Calculated properties

| compound | symmetry | system | method | remark | calculated VBM–CBM gap [eV] | experiment |
|---|---|---|---|---|---|---|
| BaIrSiO6 | P312 | - | HSE06 hybrid DFT | doubtful | 1.0 | - |
| rhombohedral IrNi | R-3m, #166 | - | DFT (PBEsol) | - | 0.0 | - |
| Ga2Te3 | Imm2 | - | HSE06 hybrid DFT | - | 1.0 | Ga2Te3 (sphalerite, F-43m): band gap = 1.35 eV (298 K) |
| tetragonal GeSi5 | I-4m2, #119 | uniaxial strain ∥ [110]: -3%, transverse dimensions constant | HSE12s | - | 0.7 | - |
| tetragonal InAl2NAs2 | I-4m2, #119 | - | r2SCAN meta-GGA | - | 0.0 | - |
| anatase-type TaNO | - | - | B3LYP | - | 2.5 | TaNO (β): band gap = 2.4 eV |
| monoclinic ordered AgAlSe1.5Te0.5 | C2, #5 | under biaxial strain of -2% in the (001) plane | r2SCAN meta-GGA | - | 1.8 | - |
| cubic SrCd3O4 | Pm-3m, #221 | lattice fixed to that of Cd3HgO4 | HSE06 hybrid DFT | - | 1.1 | - |
| BaSiN2 | I-42d | +2.4% biaxial strain in the (110) plane, other dimensions held | HSE06 hybrid DFT | - | 3.2 | unstrained BaSiN2 (Cmce): band gap = 4.1 eV (powder, diffuse reflectance) |
| tetragonal NOClF4 | I4cm, #108 | external pressure of 3 GPa | HSE06+D3 | - | 3.9 | - |
| BaCaPH | P63mc | - | rev-vdW-DF2 | - | 1.7 | - |
| monoclinic Na2SiN2 | C2/m, #12 | lattice fixed to that of Na2CN2 | HSE06 hybrid DFT | - | 2.3 | - |